First-principles data

formula	space group	system	measured	method	result
CaMg2Bi2	P-3m1	-	volume = 29.76 Å³/atom (diffraction)	PBEsol	mean atomic volume 29.5 Å³ per atom
rock salt VC	Fm-3m	+1% biaxial strain in the (001) plane	unstrained VC (Fm-3m): volume = 9.14 Å³/atom (diffraction)	LDA	mean atomic volume 8.7 Å³ per atom
SrAs2O6	P-31m	-	-	GW (G0W0 from PBE)	computed bandgap 6.15 eV
Cd2BaP2	P-3m1	-0.8% biaxial strain in the (0001) plane	-	LDA	mean atomic volume 23.7 Å³ per atom
In2S2Te	I41md	-	-	r2SCAN	computed bandgap 1.99 eV
Sc2Ge2Te5	P-3m1	-	-	GW (G0W0 from PBE)	computed minimum vertical band gap 1.028 eV
Ni3Fe5	Cmmm	-1.2% biaxial strain in the (100) plane	-	LDA	cell length a 4.845 Å; lattice constant b 13.80 Å; unit cell dimension c 2.375 Å; density ρ 9.524 g/cm3; average distance from each atom to its closest neighbor 2.375 Å; minimum first-shell distance around Fe 2.375 Å
Ga6PAs2Sb3	Pm	-1.5% uniaxial strain along [001]	-	PBE	cell length a 5.957 Å; lattice constant b 4.206 Å; unit cell dimension c 12.45 Å; density ρ 5.133 g/cm3; average distance from each atom to its closest neighbor 2.503 Å; minimum first-shell distance around As 2.462 Å
ordered In0.25Ga0.75Se	P3m1	-1% biaxial strain in the (0001) plane	-	PBE+D3(BJ)	direction-averaged hole mass mh (harmonic mean) 0.213 m_e; total energy per atom referenced to zero strain 1.750 meV atom⁻¹; avg. in-plane stress (+ = tension) -1.047 GPa
IrPdNi2Si4	Pm	-	-	PBE	near-Fermi-level density of states (DOS, window half-width ≈ 0.2 eV) 0.243 states/eV per atom
AgInTe2	R-3m	-	AgInTe2 (chalcopyrite, I-42d): density = 6.12 g/cm³ (X-ray)	PBEsol	density ρ 7.616 g/cm3; average distance from each atom to its closest neighbor 2.939 Å; cell length a 4.205 Å; unit cell dimension c 20.41 Å; mean In-site bond distance (CN = 6) 3.017 Å
YGa5N6	P-3m1	-	-	LDA	ΔHf -0.74 eV atom⁻¹